Calculated properties

Compound	Symmetry	Case	Theory	Remark	Result	measured
tetragonal Al4GaP5(100)	I-4m2	5.8 Å thick layer	HSE06	-	theoretical direct band gap 1.254 eV	-
monoclinic Zn6TeSO4	Cm	-	PBE	-	volume per atom 15.6 Å³/atom	-
α-gallium sesquioxide(0001)	R-3c	11.2 Å thick layer	HSE06@PBE	-	ionisation energy 8.21 eV	-
HfZrSe4	P21/m	sheet, 1 layer	PET-MAD-S 1.6+D3(BJ) (machine-learned potential)	-	cleaving energy 0.34 J/m^2	-
hexagonal MoWS2Se2	P-6m2	V_{S}^{0} center, 24-atom simulation cell	TPSS	-	theoretical widest band gap in the vicinity of the Fermi level 0.260 eV; theoretical highest occupied to lowest unoccupied eigenvalue gap 0.260 eV	MoWS2Se2 (alloy, P63/mmc): optical gap 1.74 eV (nanostructure, UV-Vis absorbance)
orthorhombic TaSi2C2Sn	Imm2	-	TPSS	-	DOS within ~0.4 eV of EF 0.349 states/eV per atom	-
trigonal SiSn	P3m1	-	PBE	-	DOS within ~0.4 eV of EF 0.156 states/eV per atom	-
SnSi2Ge3	P3m1	Ga substituting for Sn, 1 in 4	PBE	doubtful: it includes the strain energy of another functional's geometry	substitution energy -0.50 eV	-